First-principles data

Compound, Symmetry, System, measured, Theory, Result
SbSeI, Pnma, -, -, r²SCAN+rVV10, static dielectric constant 62
BaCaNb₄O₈, P1̄, -, -, r2SCAN, formation energy -2.9 eV per atom
Pb₂CuIn₃S₇, P1, no spin, -, r2SCAN, formation energy -0.6 eV per atom
fluorite-type CuAl₂, Fm3̄m, element: Al, -, "r²SCAN, harmonic", root-mean-square displacement of Al along one axis at 298 K by r2SCAN 0.081 Å
LiRaCl₃, P4/mbm, -, -, LDA, reflectance at 58.4 nm by TDDFT 17.3 %; reflectance at 30.4 nm by TDDFT 0.35 %; depth of absorption at 58.4 nm by TDDFT 8.3 nm; depth of absorption at 30.4 nm by TDDFT 178.4 nm; depth of absorption at 30.4 nm over that at 58.4 nm 21.6
BaRh, R3̄m, -, -, r2SCAN, density 5.47 g/cm³; energy above competing phases -16 meV/atom; cohesive energy 3.96 eV/atom; states at Fermi level 1.10 per eV per atom
Sr₃As₈P₆, P2₁/c, -, -, r²SCAN+rVV10, formation energy -0.5 eV per atom
Ba₃Al₄Ge₄, Immm, -, -, "r²SCAN, from the optical spectrum", plasma energy of the free electrons 3.73 eV
Sn3SeS2, P31, -, -, r2SCAN, formation energy -0.4 eV per atom
BiSCl, P21/m, -, "BiSCl (Pnma): formation enthalpy = -207.5 kJ/mol (powder, 298 K, decomposition pressure measurements)", optB86b-vdW, formation energy -0.7 eV per atom
rock-salt BaO, -, -, -, "r²SCAN, averaged at 300 K", mean hole mass 1.035 mₑ
Ni₃Si₇P₁₀, Cm, -, -, "PBEsol, Reuss's bound at 300 K", Reuss bulk modulus at 300 K by PBEsol 110.1 GPa
NbO₂Cl, P2₁/m, -, -, HSE06+D3, volume 18 Å³ per atom
TlSiH2Cl, P21/m, -, -, r²SCAN+rVV10, formation energy -0.4 eV per atom
Cu₃S₈, R3̄, -, -, r2SCAN, theoretical band gap 0.0 eV
BaTaNbO6, Pc, -, -, r2SCAN, magnetic moment 0.0 μB per atom
Cu₂FeGaTe₄, P4̄m2, -, -, r²SCAN+rVV10, density 6.29 g/cm³; cohesive energy 3.44 eV/atom
paratellurite (TeO₂), -, -, -, "a calculation of effective masses (r²SCAN on HSE06's structure, without spin-orbit coupling)", mean hole mass 2.82 mₑ; density-of-states mass of the electrons 2.64 mₑ; electron mass in the lightest direction 0.99 mₑ; electron mass in the heaviest direction 1.27 mₑ; electrons' distance to the next band at their edge 1.14 eV; density-of-states mass of the holes 7.10 mₑ
TiNb3CuGe, C2, -, -, PBEsol, formation energy -0.3 eV per atom
Th₂CH₃, P3̄m1, -, -, r2SCAN, phonon-limited resistivity at 300 K along the best direction in r2SCAN 49.33 μΩ cm; ratio of the highest to the lowest resistivity by direction in r2SCAN 1.42; phonon-limited resistivity at 77 K by Ziman's formula in r2SCAN 7.94 μΩ cm; rise of the phonon-limited resistivity with temperature at 300 K in r2SCAN 0.413 % per K; Drude lifetime of the electrons at 300 K in r2SCAN 4.3 fs; plasma energy in r2SCAN 4.30 eV
β-GeS₂, P2₁/c, -, -, r²SCAN+rVV10, magnetic moment 0.0 μB per atom
wolframite-type InNbO₄, -, start: r²SCAN, -, GW (G₀W₀@r²SCAN), theoretical band gap 5.0 eV
KNaSO₄, P3m1, -, -, HSE06, theoretical band gap 7.1 eV
CsTeSe, Cm, -, -, r²SCAN+rVV10, volume 41 Å³ per atom
CsK2BiF6, Pmmm, -, -, HSE06, theoretical band gap 5.8 eV
BiSbO₂I₂, Cm, -, -, r2SCAN, formation energy -1.0 eV per atom
CrSBr, F4̄3m, -, "CrSBr (Pmmn): ordered moment = 3.09 μB (for Cr, at 1.8 K, by neutron diffraction, on a powder); CrSBr (orthorhombic layered van der Waals, Pmmn): saturation moment per atom = 0.9167 μB (single crystal, in a saturating field, magnetization)", r²SCAN+rVV10, largest atomic moment 2.81 μB; magnetisation 0.53 T; lead of parallel spins over the best other order 1 meV per magnetic atom
SrLu₂Al₂O₇, Ima2, -, -, r2SCAN, static dielectric constant 10
AlSb, -, -, "band gap = 1.6 eV (sphalerite, 298 K)", HSE06, theoretical band gap 1.8 eV
TlCuMnSe₂, I4̄m2, -, -, r2SCAN, electron effective mass 0.39 electron masses
Ba2CdCl6, P-62m, -, -, HSE06, theoretical band gap 4.4 eV
ordered Mg₀.₅Zn₀.₅As₂, F222, -, -, HSE06, theoretical band gap 1.8 eV